MACE-MPA-0 (machine-learned potential) run on SrCaGaSbO6 (I-4) finished: atomic volume = 12 Å^3/atom
LAK run on BaPdO3 (barium palladium oxide) (P63mc) finished: atomic volume = 16 Å^3/atom
optPBE-vdW run on SrLuCo4Ge4 (strontium lutetium cobalt germanide) (Cmmm) finished: atomic volume = 17 Å^3/atom
DFT-HSE06 run on MgHf2Ir3 (P4/mmm) finished: atomic volume = 17 Å^3/atom
vdW-DF-C09 run on GeSe (I4/m) finished: atomic volume = 28 Å^3/atom [measured: GeSe (Pnma): volume 22.57 Å³/atom (diffraction)]
PET-OMAD-S (machine-learned potential) run on Ca4SSe3 (Cmmm) finished: atomic volume = 24 Å^3/atom
PET-OMAD-S+D3(BJ) (machine-learned potential) run on BaMgAsF (P4/nmm) finished: atomic volume = 22 Å^3/atom
optB88-vdW run on Li2PtH6 (lithium platinum hydride) (Fm-3m), +3.6% isotropic strain within the (001) plane finished: atomic volume = 9 Å^3/atom
AM05 run on LuNbO4 (lutetium niobium oxide) (P21/c) finished: atomic volume = 13 Å^3/atom
HISS+SOC run on In3GaSeS3 (Pm) finished: atomic volume = 25 Å^3/atom
LAK run on zinc-blende SiGe finished: atomic volume = 22 Å^3/atom
PET-OMAD-S (machine-learned potential) run on trigonal BaSi2 (P-3m1) finished: atomic volume = 25 Å^3/atom [measured: volume 25.20 Å³/atom (diffraction)]
DFT-r2SCAN run on La3AlO (lanthanum aluminum oxide) (Pm-3m) finished: atomic volume = 26 Å^3/atom
PET-OMAD-S (machine-learned potential) run on ScAlN2 (scandium aluminum nitride) (R3m), +3% isotropic strain within the (0001) plane finished: atomic volume = 13 Å^3/atom
HSEsol run on Co2NiGa (F-43m) finished: atomic volume = 11 Å^3/atom
DFT-r2SCAN run on LiGaSe2 (lithium gallium selenide) (I-42d) finished: atomic volume = 23 Å^3/atom [measured: LiGaSe2 (Pna21): volume 22.98 Å³/atom (diffraction)]
DFT-r2SCAN run on rhombohedral Al4C3 (R-3m), +0.75% isotropic strain within the (11-20) plane finished: atomic volume = 12 Å^3/atom [measured: unstrained Al4C3 (R-3m): volume 11.42 Å³/atom (diffraction)]
r2SCAN+D3(BJ) run on Al3Ge (aluminum germanide) (Pm-3m) finished: atomic volume = 16 Å^3/atom
PET-OMAD-S (machine-learned potential) run on Y2VSbO8 (I-4m2) finished: atomic volume = 14 Å^3/atom
DFT-PBEsol run on NaBaZr2O6 (sodium barium zirconium oxide) (P4/mmm) finished: atomic volume = 14 Å^3/atom
mBEEF run on ScCd2BiO6 (scandium cadmium bismuth oxide) (R3) finished: atomic volume = 13 Å^3/atom
N12 run on BaVN3 (barium vanadium nitride) (Cmcm), pressure: 8 GPa finished: atomic volume = 14 Å^3/atom
DFT-HSE06 run on intermetallic TaHf2Mo3Al2 (C2) finished: atomic volume = 17 Å^3/atom
mBEEF run on MgCdSi2Sb4 (I-4) finished: atomic volume = 30 Å^3/atom